Computed values

At the PET-OMAD-S (machine-learned potential) level, Sn2Pb3MgSe6 (P3m1, no. 156) shows an atomic volume of 26.3 Å^3/atom.

Measurements on CdAu (Pmma) find a volume of 18.27 Å³/atom (diffraction). At the HSE12 level, B19 CdAu (Pmma, no. 51) shows an atomic volume of 18.9 Å^3/atom.

At the PET-MAD-S 1.6 (machine-learned potential) level, KC2N2Br (C2/m, no. 12) shows an atomic volume of 24.5 Å^3/atom.

At the r²SCAN level, α-AlNaO2 shows an atomic volume of 9.4 Å^3/atom.

According to r2SCAN+SOC, ZrTiTa2Si2 (P4mm) has an atomic volume of 17.4 Å^3/atom.

At the r²SCAN level, CoIr3Sb4Te4 (R3) (+1.2% biaxial strain in the (0001) plane) shows an atomic volume of 22.2 Å^3/atom.

At the HSE06 level, GaZnY (P63mc, no. 186) (at 4 GPa) shows an atomic volume of 19.3 Å^3/atom.

According to PET-OMat-S (machine-learned potential), Zn3Hg2Mg2Te7 (R3m, no. 160) has an atomic volume of 33.0 Å^3/atom.

According to r²SCAN, Nb2MoN3 (Cm, no. 8) has an atomic volume of 10.6 Å^3/atom.

According to PBEsol, Pd2InF8 (C2/m) (-1% uniaxial strain along [010]) has an atomic volume of 13.8 Å^3/atom.

According to SevenNet-l3i5+D3(BJ) (machine-learned potential), V2TiBaO8 (C2/m, no. 12) has an atomic volume of 15.6 Å^3/atom.

At the rev-vdW-DF2 level, AlBN2 (Cm, no. 8) (+0.5% biaxial strain in the (010) plane) shows an atomic volume of 8.9 Å^3/atom.

Measurements on InCuS2 (I-42d) find a volume of 21.20 Å³/atom (diffraction). At the PBEsol level, InCuS2 (R3m, no. 160) shows an atomic volume of 20.8 Å^3/atom.

According to HSE06, SnInCu3Se2 (R-3m, no. 166) has an atomic volume of 19.7 Å^3/atom.

According to r2SCAN+SOC, Tl2Ga2AlAs5 (R3m) has an atomic volume of 25.6 Å^3/atom.

At the HSE06 level, CuHg2GaSe3S (Cm) shows an atomic volume of 24.7 Å^3/atom.

According to mBEEF, Hf3MgN4 (Pm-3m, no. 221) has an atomic volume of 11.0 Å^3/atom.

At the HSE06 level, Zr2TaSn (Cmcm) shows an atomic volume of 20.9 Å^3/atom.

According to rMS-RPBEl, AlSc3N4 (Pm-3m, no. 221) has an atomic volume of 11.0 Å^3/atom.

At the PET-OMAD-S (machine-learned potential) level, GaAu3 (Pm-3m, no. 221) shows an atomic volume of 16.7 Å^3/atom.

When unstrained BeO (P63mc) is measured, the volume is 6.90 Å³/atom (diffraction). According to LDA, wurtzite BeO (P63mc, no. 186) (-1% biaxial strain in the (10-10) plane) has an atomic volume of 6.6 Å^3/atom.

According to r²SCAN, Cd2Mg2SeS3 (P1, no. 1) has an atomic volume of 24.1 Å^3/atom.

At the rMS-RPBEl level, GaAlIn2NSb3 (Pmm2, no. 25) shows an atomic volume of 26.9 Å^3/atom.

At the r²SCAN level, CdMgAs4 (P2221, no. 17) (2 + 2 superlattice) shows an atomic volume of 24.8 Å^3/atom.